Simulation summary

| compound | space group | case | method | remark | result | measured |
|---|---|---|---|---|---|---|
| Li3PS2Se2(110) slab | Fmm2, #42 | d_slab = 14.4 Å | DFT-PBE | - | ionization potential 6.0 eV | - |
| Cs2CdSeSO6 | R3m, #160 | - | HSE06@PBE | - | calculated band gap 4.9 eV | - |
| Sc4AlInN6 | Pm, #6 | - | DFT-PBEsol | - | bulk modulus 211 GPa | - |
| Be3Mn(111) slab | Pm-3m, #221 | d_slab = 9.3 Å | DFT (r2SCAN) | doubtful | work function 4.9 eV | - |
| WMoS4 | Pmma | - | PBE0@PBE | - | calculated band gap 1.9 eV | WMoS4 (alloy, P63/mmc): band gap = 1.4 eV (photoluminescence at ambient conditions) |
| ordered Mg0.5Cd0.5SnO3 | R3, #146 | neutral cadmium vacancy (V_Cd), 40-atom supercell | PBE+D3 | - | calculated widest gap near the Fermi level 1.870 eV; calculated gap between filled and empty levels 0.000 eV | - |
| Ba2MnFeO6 | P4/mmm, #123 | - | DFT-PBE | doubtful: it includes the strain energy of another functional's geometry | energy of formation -2.0 eV per atom | - |
| ordered Hg0.8Zn0.2Se(11-20) slab | R3m, #160 | d_slab = 4.3 Å | DFT-PBEsol | - | surface energy 0.2 J/m² | - |
| tiemannite (mercury(II) selenide) | - | - | DFT-PBE | - | volume 31 Å³ per atom | volume = 28.15 Å³/atom (diffraction) |
| SnSi7 | P-43m | - | DFT (r2SCAN) | doubtful: it includes the strain energy of another functional's geometry | energy of formation 0.1 eV per atom | - |
| rokühnite (H4FeO2Cl2) | - | - | LAK | - | calculated widest gap near the Fermi level 1.393 eV; calculated gap between filled and empty levels 1.113 eV | - |
| Ge3SSeTe | Cm | (010) surface, 6.0 Å film | rev-vdW-DF2 | - | ionization potential 5.2 eV | - |
| V2O5 | Pnma | Cl substituting for O (site 2 of 4), 1 in 20 | DFT-PBE | - | net spin moment of the cell 1 μB | - |
| TiIn(110) slab | P4/mmm, #123 | d_slab = 8.4 Å | DFT-PBE | doubtful: it includes the strain energy of another functional's geometry | surface energy 1.2 J/m² | - |
| VCr2O6 | P4_2/mnm, #136 | bismuth replacing vanadium (Bi_V), 1 of 4 replaced | DFT (r2SCAN) | doubtful: it includes the strain energy of another functional's geometry | substitution energy 6.3 eV | - |
| GaAlNP | P3m1, #156 | neutral nitrogen vacancy (V_N) (next to 4 Al), biaxially strained by -1% in the (0001) plane (ordered-cell indices), supercell of 32 atoms | DFT-PBE | doubtful | net spin moment of the cell 0.313 μB; largest spin moment on one atom 0.054 μB | - |
| dibismuth tritelluride | R-3m, #166 | 2D form, 1L | DFT (LDA) | - | ionization potential 5.5 eV | Bi2Te3 (R-3m): ionisation energy = 5.3 eV (photoemission threshold) |
| LaSO | Cmce, #64 | - | DFT (r2SCAN) | - | volume 19 Å³ per atom | volume = 19.43 Å³/atom (diffraction) |
| BaPbSSe | R3m | - | DFT-PBE | - | lattice constant a 4.493 Å; lattice constant c 21.87 Å | - |
| cubic vanadium(IV) carbide(001) slab | - | d_slab = 10.3 Å | DFT-PBEsol | - | density of states within about 0.2 eV of the Fermi level 0.553 states/eV per atom | - |
| tantalum(IV) selenide | - | bismuth replacing selenium (Bi_Se) in a sheet, 1 of 24 replaced | revPBE | doubtful: it includes the strain energy of another functional's geometry | substitution energy 1.8 eV | - |
| ordered InTe0.5S0.5 | - | 2D form | DFT (LDA) | doubtful | ionization potential 5.9 eV | - |
| Mo2S3Se | Pm | sheet, 2 layers | HSE06@PBE | doubtful | electron affinity 4.4 eV | - |
| BiSb3Te6 | Cm, #8 | neutral tellurium vacancy (V_Te) (site 2 of 6), 30-atom cell, chemical potentials of the pure elements | r2SCAN+rVV10 | doubtful: it includes the strain energy of another functional's geometry | defect formation energy 1.4 eV | - |